First-principles data

AM05 predicts that Cd4ZnSe2Te3 [Imm2] has a mean atomic volume of 31.5 A^3/atom. AM05 gives triclinic Al₄Se₃S₃ [P1] a mean atomic volume of 23.6 A^3/atom. DFT-PBEsol gives rhombohedral Ga₄AlN₂As₃ [R3m] (biaxially strained by +0.5% in the (0001) plane) a mean atomic volume of 18.0 A^3/atom. r²SCAN+SOC gives orthorhombic TiGaSi [Cmcm] (biaxially strained by -2.4% in the (001) plane) a mean atomic volume of 14.4 A^3/atom. mBEEF predicts that trigonal Hf₂Zr₂C [P-3m1] has a mean atomic volume of 18.8 A^3/atom. hybrid DFT (HSE06) predicts that tetragonal HfAlC₂ [P4/mmm] (uniaxial strain ε = +1.2% along [001]) has a mean atomic volume of 11.5 A^3/atom. DFT (r2SCAN) gives trigonal C₅Ge₄Si₃ [P3m1] a mean atomic volume of 12.7 A^3/atom. DFT (r2SCAN) predicts that tetragonal LiLaS₂ [I4₁/amd] has a mean atomic volume of 23.8 A^3/atom. HSE12 gives monoclinic Ca₂Sn₃Al [Cm] a mean atomic volume of 26.9 A^3/atom. DFT-PBEsol predicts that RuPt [Pmma] has a mean atomic volume of 14.2 A^3/atom. optB88-vdW gives Hg3TeS2 [C2] a mean atomic volume of 28.0 A^3/atom. PET-MAD-S 1.6 (machine-learned potential) predicts that monoclinic Bi₂InTe₄Cl [C2/m] has a mean atomic volume of 33.5 A^3/atom. DFT (LDA) gives cubic IrRhCdGa [F-43m] a mean atomic volume of 14.6 A^3/atom. DFT (r2SCAN) predicts that orthorhombic Ni₃Bi [Fmmm] has a mean atomic volume of 13.5 A^3/atom. Measurements on unstrained BaSi2 (Pnma) find a volume of 29.03 Å³/atom (diffraction). CHGNet 0.3.0 (machine-learned potential) predicts that orthorhombic BaSi₂ (uniaxial strain ε = -3% along [010]) has a mean atomic volume of 29.5 A^3/atom. optB88-vdW predicts that orthorhombic Y₂AlSi₃ [Imm2] has a mean atomic volume of 19.9 A^3/atom. PET-OMat-S (machine-learned potential) gives rhombohedral GaAlO₃ [R-3] a mean atomic volume of 9.4 A^3/atom. DFT-PBEsol predicts that tetragonal KNaCs₂Se₂ [P4mm] has a mean atomic volume of 38.5 A^3/atom. Experimentally, WSe2 (P63/mmc) has a volume of 20.26 Å³/atom (diffraction). PET-OMat-S+D3(BJ) (machine-learned potential) predicts that 2H-WSe2 [P63/mmc] has a mean atomic volume of 20.0 A^3/atom. PET-OMAD-S+D3(BJ) (machine-learned potential) predicts that tetragonal Li₆S₂Se [I4/mmm] has a mean atomic volume of 14.9 A^3/atom. DFT-PBEsol predicts that BaPdZnIn [R3m] has a mean atomic volume of 25.9 A^3/atom. Measurements on PbSe (Fm-3m) find a volume of 28.45 Å³/atom (120 K, diffraction). GFN1-xTB (tight binding) predicts that hexagonal PbSe [P6₃/mmc] has a mean atomic volume of 26.2 A^3/atom. rVV10 gives rhombohedral WMoS₃Se [R3m] (remark: doubtful: it relaxed to a cell whose proportions differ from the given one's by over 8%) a mean atomic volume of 19.2 A^3/atom. DFT (r2SCAN) predicts that FeCo3Mn4 [Im-3m] (remark: doubtful) has a mean atomic volume of 11.8 A^3/atom.